DFT results

Within HSE06@PBE, Mo<sub>2</sub>Se<sub>3</sub>Te (No. 156) is found to have a calculated electronic band gap of 1.0 eV. In experiments on Mo2Se3Te (alloy, P63/mmc), the optical gap is 1.42 eV (1 layer, photoluminescence peak).
Within LDA, wurtzite ZnSe (P63mc) (remark: doubtful: it includes the strain energy of another functional's geometry) is found to have an enthalpy of formation of -0.6 eV/atom. In the lab, ZnSe (F-43m) shows a formation enthalpy of -163 kJ/mol (298 K).
Within GGA-PBE, Pb<sub>2</sub>Se<sub>4</sub>Sn (No. 40) is found to have an orientationally averaged effective hole mass (harmonic average) of 1.244 m₀.
CaOsS<sub>3</sub> (No. 221) was studied in TPSS (remark: doubtful: it includes the strain energy of another functional's geometry), where its enthalpy of formation equals -0.4 eV/atom.
HfZrSe4 (C2/m) (+1.5% biaxial strain in the (100) plane, other dimensions held) was studied in LDA (remark: doubtful: the gap is so narrow that the bands may be crossed or inverted), where its calculated smallest direct gap equals 0.121 eV.
GeSi<sub>3</sub> (No. 8) (-2% uniaxial deformation along [001]) was studied in MACE-MPA-0 (machine-learned potential), where its elastic strain energy equals 2.613 meV/atom and its uniaxial stress σ (positive in tension) equals -1.834 GPa.
Within PET-MAD-S 1.6 (machine-learned potential), Al<sub>2</sub>GaLaSb<sub>4</sub> (No. 8) is found to have a frequency of the lowest Γ-point optical mode (negative values denote imaginary frequencies) of 41.04 1/cm.
GaInSe<sub>6</sub>Y<sub>2</sub> (No. 187) (P = 4 GPa) was studied in GGA-PBEsol, where its ΔV/V<sub>0</sub> equals -5.452 %.
A two-dimensional crystal of GeS<sub>2</sub>Sn was studied in HSE06@PBE, where its E<sub>vac</sub> − E<sub>CBM</sub> equals 3.6 eV.
Within PBE+D3, B<sub>3</sub>Ba<sub>3</sub>CdF<sub>3</sub>Mg<sub>2</sub>O<sub>9</sub> (No. 146) is found to have an enthalpy of formation of -2.8 eV/atom.
WMo (Cmme) (+0.8% biaxial strain in the (001) plane) was studied in EAM (force field), where its volume equals 16 A^3/atom.
Within GGA-PBEsol, cubic EuO<sub>3</sub>Ti (ε<sub>biax</sub> = +1.5% in the (001) plane) is found to have a largest local magnetic moment (spin contribution) of 6.496 μ_B, an elastic strain energy of 5.977 meV/atom and a mean biaxial stress (tension positive) of 5.653 GPa.